- Ta-Nb-W-Mo compound Ta3Nb3W4Mo4 (space group Amm2, orthorhombic), Amm2 order with 50% unlike pairs: DFT-r2SCAN average DOS within approximately ±0.4 eV of the Fermi level 0.609 states/eV per atom, configurational energy (Cmmm ordering taken as zero) -0.213 meV per atom
- GaB4Sb3P2 (space group R3m, rhombohedral): DFT-HSE06 average DOS within approximately ±0.2 eV of the Fermi level 0.166 states/eV per atom
- Hf-Nb compound Hf3Nb (space group Cmcm, orthorhombic): DFT-r2SCAN mass per unit volume 12.35 g/cm3, mean nearest-neighbour distance 2.955 Å, lattice constant a 7.877 Å, cell parameter along the b axis 9.213 Å, cell length c 4.656 Å, avg. NN distance at the Hf site (8 neighbors) 3.053 Å
- InAl4P4Sb (space group Imm2, orthorhombic): SOGGA11 (remark: without LO-TO splitting) highest phonon wavenumber at q = 0 (without LO–TO splitting) 424 cm-1
- La6O6SeS2 (space group P-31m, trigonal), on the lattice of Yb6O6SeS2: r²SCAN-L computed Eg^dir 3.285 eV
- C4H20Cl6Ir2O6 (space group P-1, triclinic), -1.5% uniaxial strain along [100]: PET-OMat-S+D3(BJ) (machine-learned potential) cell volume per atom 11 Å^3/atom
- Ta-Mn compound Ta5Mn3 (space group P4/mmm, tetragonal), +0.75% uniaxial strain along [001]: DFT-r2SCAN avg. transverse strain εT -0.202 %
- ZrSnPt2S8 (zirconium tin platinum sulfide) (space group C2/m, monoclinic), on the lattice of TiSnPt2S8: DFT-HSE06 computed Eg^dir 1.650 eV
- SrPt2SbGe (space group P4/nmm): PET-OMAD-S (machine-learned potential) (remark: without LO-TO splitting) highest phonon wavenumber at q = 0 (without LO–TO splitting) 222 cm-1
- PbC2O4 (space group C2/c, monoclinic), on the lattice of SnC2O4: B1WC computed Eg^dir 4.314 eV
- HfZrW2C2N2 (space group C2/m, monoclinic): DFT-PBEsol cell volume per atom 11 Å^3/atom
- Cs-Mg-Cd-Sn compound Cs4MgCdSn2 (space group C2/m, monoclinic): SOGGA (remark: doubtful: the gap is so narrow that the bands may be inverted) harmonic mean of the directional hole effective masses 0.496 m₀
- SrCdF4 (strontium cadmium fluoride) (space group I41/a, tetragonal): DFT-PBEsol computed band-gap energy 4.3 eV
- MgTaAu6 (space group P4/mmm): SevenNet-0 (machine-learned potential) bulk modulus K 136 GPa
- C6H18SSi2 (space group C2/c, monoclinic), at 6 GPa: HSE06+D3 cell volume per atom 7 Å^3/atom [lab value: C6H18SSi2 (C2/c) at ambient pressure: volume = 10.43 Å³/atom (100 K, diffraction)]
- Pd3Ni3Ag2AuGa6 (space group R3, rhombohedral): r²SCAN+rVV10 computed band-gap energy 0.0 eV